## perovskite ZnNaF3, +1.5% biaxial strain in the (001) plane
r²SCAN results
cell parameter a: 5.677 Å
b lattice parameter: 7.822 Å
unit cell dimension c: 5.280 Å
mass density: 4.119 g cm⁻³
mean NN distance: 2.080 Å
d_min(Na–first shell): 2.265 Å
measured: ZnNaF3 (Pnma): a = 5.579, b = 7.765, c = 5.409 Å (293 K, diffraction, on the paper's own axes)

## tetragonal NbBa2AlO6 [P4/mmm]
r²SCAN results
mean atomic volume: 12.9 Å3/atom

## PbMgO2, 2D form
LDA results
remark: doubtful
EA: 2.41 eV

## tetragonal NbTi2N3 [I4/mmm]
PBEsol results
ΔH_f: -1.71 eV per atom

## trigonal Zn5MgSe3Te3 [P3m1]
PBEsol results
conduction-band effective mass: 0.10 m0

## Ti4Co7Ge6 [Im-3m]
LDA results
cell parameter a: 7.488 Å
mass density: 8.224 g cm⁻³
mean NN distance: 2.412 Å

## orthorhombic GeTe, +1% biaxial strain in the (001) plane
rev-vdW-DF2 results
calculated smallest direct gap: 0.509 eV

## tetragonal Ni2YSi2 [I4/mmm], -1% uniaxial strain along [001]
r²SCAN results
N(E) within ~0.2 eV of E_F: 0.555 states/eV per atom

## rhombohedral Al2Ga2Sb3As [R3m], +1% biaxial strain in the (11-20) plane
PBE results
total energy per atom referenced to zero strain: 1.805 meV per atom
avg. in-plane stress (+ = tension): 1.029 GPa

## cubic NbCrPbSrO6 [F-43m]
PBE results
maximum spin magnetic moment on a single atom: 2.284 μB

## orthorhombic VTaCN [Pmm2], +1.5% uniaxial strain along [100], other dimensions held
MACE-MPA-0 (machine-learned potential) results
total energy per atom referenced to zero strain: 4.316 meV per atom
uniaxial normal stress (compression negative): 9.040 GPa

## Bi2Se3, sheet
PBEsol results
ΔH_f: -0.38 eV per atom